According to HSE06, Ni2In-type SrF₂ (under an applied pressure of 6 GPa) has an a-axis lattice constant of 4.084 Å, a c of 5.502 Å, a crystallographic density Dx of 5.250 g/cm^3, a mean nearest-neighbour (NN) spacing of 2.482 Å, a d_min(Sr–first shell) of 2.358 Å and a distance from Sr to its farthest first-shell neighbor of 2.358 Å. Experiment gives SrF2 (Fm-3m) at ambient pressure a density of 4.24 g/cm³ (293 K). According to r²SCAN, cubic Pb₂ZnWO₆ in Fm-3m has a crystallographic density Dx of 9.818 g/cm^3, a mean nearest-neighbour (NN) spacing of 2.122 Å, an a-axis lattice constant of 8.010 Å and an average Zn-site bond length (6 nearest neighbors) of 2.080 Å. According to LDA, monoclinic In₃Te₂S₂ in C2/m has an electronic DOS in a window of about ±0.2 eV centered on the Fermi energy of 0.195 states/eV per atom. According to r²SCAN, tetragonal NbOF₂ in P4/mmm has a mean atomic volume of 16 Å³ per atom. According to MACE-MPA-0 (machine-learned potential), Zr3TaC2 in C2/m has a heat of formation of -0.6 eV per atom. At the WC level, monoclinic Cu₃AgCd₂Si₂S₈ in C2 (remark: doubtful: it includes the strain energy of another functional's geometry) shows a heat of formation of -0.5 eV per atom. According to PBEsol, tetragonal Cu₂BaNb₂O₇ in I4/mmm has a heat of formation of -2.2 eV per atom. According to SevenNet-0 (machine-learned potential), cubic Zn₃CuO₄ in P-43m has a shear modulus (VRH average) of 27.96 GPa, a Young's modulus E in the Hill approximation of 78.45 GPa, an elastic stiffness c11 of 150.4 GPa, an elastic stiffness c12 of 126.9 GPa, an elastic stiffness c44 of 49.21 GPa and an isotropic Poisson ratio (VRH) of 0.403. At the AM05 level, trigonal PbMgS₂ in P3m1 shows an average electron effective mass of 0.48 m_e. According to PBEsol, D019 Fe₃Ga has a highest spin moment of any atom of 2.144 Bohr magnetons. When Fe3Ga (Fm-3m) is measured, the ordered moment is 1.5 μB (for Fe, 298 K, site A). At the LDA (VWN) level, YScGaN3 in Imm2 shows an average electron effective mass of 0.35 m_e. At the PBEsol level, cubic Np in Im-3m shows an electronic DOS in a window of about ±0.2 eV centered on the Fermi energy of 3.320 states/eV per atom, an average vF of 2.951 10⁵ m/s, a shear modulus (VRH average) of 21.51 GPa, a Young's modulus E in the Hill approximation of 62.34 GPa, a total-energy difference E − E_Pnma of 447.9 meV per atom and an isotropic Poisson ratio (VRH) of 0.449. In the lab, Np (Pnma) shows a shear modulus of 82.8 GPa (polycrystal, 298 K, ultrasonic pulse overlap), a Young's modulus of 200 GPa (polycrystal, 298 K, From ultrasonic longitudinal and shear speeds) and a Poisson's ratio of 0.22 (polycrystal, 298 K, From ultrasonic longitudinal and shear speeds).